DFT results

In experiments on Al (Fm-3m), the volume is 16.41 Å³/atom (diffraction). With TM, we obtain for fcc Al an average volume per atom of 16 Å^3/atom. With DFT (PBEsol), we obtain for Cd3Hg3S2Se4 [P3m1] an average volume per atom of 27 Å^3/atom. With DFT-LDA, we obtain for CoPtCu10 intermetallic [C2/m] a density of electronic states g(E) within roughly 0.4 eV on either side of the Fermi level of 0.596 states/eV per atom, a near-E_F spin polarization of -45.17 % and a largest atomic spin magnetic moment of 1.275 μB. With r2SCAN meta-GGA, we obtain for Mg2Cd2TeS3 [Cm] a low-frequency dielectric constant of 8. Calculations on RbAg5 intermetallic [P6/mmm] with DFT (PBEsol) yield a resistivity ρ at 300 K of 8 uOhm cm. Calculations on Ir6Zn3ZrAl2 intermetallic [Immm] (-0.75% biaxial strain in the (100) plane) with DFT (PBEsol) yield an average volume per atom of 14 Å^3/atom. With GFN1-xTB (tight binding), we obtain for hcp Ag [P63/mmc] (+2% biaxial strain in the (11-20) plane, other dimensions held) (remark: without LO-TO splitting) an ω_max(Γ) of 137 cm-1. Calculations on beryllium mercury cadmium telluride (BeHgCdTe3) [Imm2] with r2SCAN meta-GGA yield an effective mass of electrons of 0.10 m₀.